Simulation summary

## ZrO(SeO₄) in #15
r2SCAN shifted to the HSE06 gap results
refractive index at long wavelengths: 1.81
electronic permittivity: 3.29
refractive index at 589 nm: 1.84
birefringence at long wavelengths: 0.233
birefringence at 589 nm: 0.258
Abbe number: 37

## lanthanum aluminum oxide LaAlO₃ in #2
r2SCAN shifted to the HSE06 gap results
refractive index at long wavelengths: 1.84
electronic permittivity: 3.37
refractive index at 589 nm: 1.86
birefringence at long wavelengths: 0.032
birefringence at 589 nm: 0.032
Abbe number: 48
lab value: LaAlO3 (perovskite, R-3c): electronic permittivity 4.51 (single crystal, FTIR reflectivity with factorized TO-LO fit); LaAlO3 (phase not stated): refractive index 4.98 (at 299792 nm, at 1 THz)

## cobalt vanadium selenide CoVSe₃ in #40
r2SCAN+rVV10 shifted to the HSE06 gap results
refractive index at long wavelengths: 4.38
electronic permittivity: 19.2
refractive index at 589 nm: 2.95
birefringence at long wavelengths: 1.513
birefringence at 589 nm: 0.732
onset of direct absorption at 1 per μm: 0.96 eV

## manganese scandium hafnium sulfide MnSc₂HfS₆ in #146
r2SCAN shifted to the HSE06 gap results
refractive index at long wavelengths: 2.70
electronic permittivity: 7.26
refractive index at 589 nm: 2.99
birefringence at long wavelengths: 0.029
birefringence at 589 nm: 0.076
onset of direct absorption at 1 per μm: 2.58 eV

## SmBiO3 in C2/m
r2SCAN shifted to the HSE06 gap results
refractive index at long wavelengths: 2.25
electronic permittivity: 5.04
refractive index at 589 nm: 2.33
birefringence at long wavelengths: 0.058
birefringence at 589 nm: 0.069
Abbe number: 21

## vanadium oxide V₂O₅ in #9
r2SCAN shifted to the HSE06 gap results
refractive index at long wavelengths: 2.26
electronic permittivity: 5.11
refractive index at 589 nm: 2.40
birefringence at long wavelengths: 0.100
birefringence at 589 nm: 0.162
Abbe number: 11
lab value: V2O5 (Pmmn): refractive index 2.42, electronic permittivity 4

## chalcopyrite AgGaSe₂
r2SCAN+rVV10 shifted to the HSE06 gap results
refractive index at long wavelengths: 2.69
electronic permittivity: 7.22
refractive index at 589 nm: 2.97
birefringence at long wavelengths: 0.043
birefringence at 589 nm: 0.142
onset of direct absorption at 1 per μm: 1.59 eV
lab value: refractive index 2.57 (chalcopyrite), electronic permittivity 6.8 (chalcopyrite), size of the birefringence 0.033 (single crystal, negative uniaxial)

## sodium cadmium molybdenum fluoride NaCd₂MoF₈ in #65
r2SCAN+U shifted to the HSE06 gap results
refractive index at long wavelengths: 1.54
electronic permittivity: 2.37
refractive index at 589 nm: 1.55
birefringence at long wavelengths: 0.037
birefringence at 589 nm: 0.038
Abbe number: 51